Nb5Ni4P4 (I4/m): calculated and measured properties

### Lattice constant a
| source | value | notes |
|---|---|---|
| PBE | 9.99 Å | calculated |
| experiment | 9.93 Å | - |

### Lattice constant c
| source | value | notes |
|---|---|---|
| PBE | 3.534 Å | calculated |
| experiment | 3.524 Å | - |